Simulation summary

[GGA-PBEsol] Ru8Si [I4/mmm]: mean density of states in a window of roughly ±0.2 eV centred on E_F = 0.917 states/eV per atom
[HSE] RbS2Yb [P6_3/mmc] (remark: 4f levels left out): theoretical E_gap = 3.35 eV
[B1WC] Ge2Se3Sn2Te [P4mm]: theoretical E_gap = 0.65 eV
[GGA-PBEsol] BiCd2Cl [R3m] (remark: without LO-TO splitting): highest Γ-point phonon frequency = 153 cm⁻¹
[PBEsol+DMFT] CoInNi2Sb [P-6m2]: largest screened d-shell local moment in the paramagnetic phase = 0.237 μ_B, max. d-shell μ_inst = 1.349 μ_B, ratio of the quasiparticle effective mass to the band mass = 1.483
[PBEsol+DMFT] Al5MoRh4 [P4/mmm], on the lattice of Ti5MoRh4: theoretical E_gap = 0.00 eV
[mBEEF] FeO4Sb [I4_1md], ferromagnetic (001) planes stacked antiferromagnetically: magnetization M = 0.00 μB per atom
[r2SCAN+rVV10] Ti5CoZn4 [P4/mmm]: mean density of states in a window of roughly ±0.2 eV centred on E_F = 0.617 states/eV per atom
[HISS] Fe11Si5 [Pm-3m]: theoretical E_gap = 0.00 eV
[HSE06+D3] ZnBi2S4 [P-3m1]: average electron effective mass = 0.81 m0
[GGA-PBEsol] Nb5Fe [C2/m], on the lattice of Zr5Fe: mean density of states in a window of roughly ±0.2 eV centred on E_F = 1.334 states/eV per atom, spin polarization near the Fermi level = 7.58 %, maximum local spin moment = 1.956 μ_B
[r²SCAN] Ca2ClN2 [C2/c]: mean density of states in a window of roughly ±0.2 eV centred on E_F = 0.314 states/eV per atom
[rVV10] FePdSb [P4/nmm]: magnetization M = 0.82 μB per atom
[r2SCAN+rVV10] Ba2CdS3 [Pnma]: mean atomic volume = 28.1 Å³ per atom; vs measured: volume 27.77 Å³/atom (diffraction)
[r²SCAN] CdPb6S7 [I4/mmm], ε_biax = +1% in the (001) plane, all other strains zero: ΔE vs. the undeformed cell = 2.009 meV atom⁻¹, mean in-plane stress (negative in compression) = 1.312 GPa
[PET-MAD-S 1.6 (machine-learned potential)] Hf3MoN3 [R3m], pressurized to 1.5 GPa: mean atomic volume = 12.5 Å³ per atom